Computed values

Mo3ReS6Te2 (Cm), pressure: 6 GPa
functional: r²SCAN+D3(BJ)
maximum first-shell Re–neighbour separation r_max: 2.372 Å
volume strain ε_V: -9.156 %

wurtzite InSb
functional: PBEsol
volume per atom: 34.6 Å³ per atom
experiment: InSb (F-43m): volume = 34.12 Å³/atom (diffraction)

CoNiSi2 (P21), +3.6% equibiaxial strain in (010)
functional: PET-OMat-S (machine-learned potential)
energy difference ΔE with respect to the unstrained lattice: 24.88 meV atom⁻¹
mean biaxial stress (tension positive): 9.651 GPa

Al9Ga3N2 (P-3m1)
functional: HSEsol
density of states within about 0.4 eV of the Fermi energy: 0.284 states/eV per atom

Cr2ZnGa (I4/mmm)
functional: PET-OMat-S (machine-learned potential)
B_0: 82 GPa

In5Al3P4Sb4 (R3m), +1.6% equibiaxial strain in (0001)
functional: HSEsol
calculated lowest direct band-gap energy E_dir: 0.213 eV
energy difference ΔE with respect to the unstrained lattice: 5.647 meV atom⁻¹
mean biaxial stress (tension positive): 2.010 GPa

Mn2Ir (C2/m)
functional: PET-OMat-S (machine-learned potential)
E_form: -0.15 eV per atom

PdNiIn2Bi (P3m1), +2.25% equibiaxial strain in (10-10)
functional: PET-OMat-S (machine-learned potential)
volume per atom: 21.7 Å³ per atom

GaAlSe2 (P-6m2), -3% equibiaxial strain in (0001)
functional: MACE-MPA-0+D3(BJ) (machine-learned potential)
energy difference ΔE with respect to the unstrained lattice: 18.02 meV atom⁻¹
mean biaxial stress (tension positive): -4.262 GPa

CClN (I4mm), pressure: 4.5 GPa
functional: BLYP+D3
conduction-band effective mass: 1.10 m0

SiP2O6F2 (P-3), -0.75% equibiaxial strain in (0001)
functional: PBE0
calculated VBM–CBM gap: 9.37 eV

LuNiIn2 (Cmcm)
functional: SCAN+rVV10
density of states within about 0.2 eV of the Fermi energy: 0.390 states/eV per atom